Computed values

When MnCdTe$_2$ (P$\bar{3}$m1, No. 164) is calculated with PBE, the density of states within about 0.2 eV of the Fermi level is 0.337 states/eV per atom, the mean Fermi velocity is 3.730 10⁵ m/s and the largest spin moment on one atom is 4.093 μB. When ordered CuMnAs$_{0.5}$Sb$_{0.5}$ (P4mm, No. 99) (-1.2% [001] uniaxial strain) is calculated with PBEsol (remark: not the ground state), the mean transverse strain is 0.619 %. We ran PBEsol on NaVSe2 (R-3m) and found that its formation energy is -0.84 eV per atom. We ran PBEsol on simple cubic Ge (Pm-3m) and found that its density of states within about 0.4 eV of the Fermi level is 0.463 states/eV per atom and its highest zone-centre vibration of the computed cell is 150.8 cm⁻¹. We ran PBE on TiTaO$_4$ (Cmmm, No. 65) and found that its longest distance from Ti to its first shell of neighbours is 2.048 Å. When Hg$_2$CuP (Cmcm, No. 63) is calculated with PET-OMat-S (machine-learned potential) (remark: doubtful: it relaxed to a cell whose proportions differ from the given one's by over 8%), the lowest optical phonon at the zone centre (negative if imaginary) is -25.94 cm⁻¹. We ran PBEsol on cubic SrTiO3 (Pm-3m) and found that its shear modulus (Hill average) is 117.5 GPa, its Young's modulus (Hill average) is 290.9 GPa, its elastic constant C11 is 348.9 GPa, its elastic constant C12 is 103.2 GPa, its elastic constant C44 is 114.0 GPa and its Poisson's ratio (Hill average) is 0.238. As measured, it has a shear modulus of 116.8 GPa, a Young's modulus of 285 GPa, a C11 of 318.1 GPa (cubic, single crystal), a C12 of 102.5 GPa (cubic, single crystal), a C44 of 123.6 GPa (single crystal, 293 K, ultrasonic) and a Poisson's ratio of 0.232 (bulk). When SrFe2TiO6 (R32) is calculated with BLYP (remark: not the ground state), the volume is 11.8 Å³ per atom.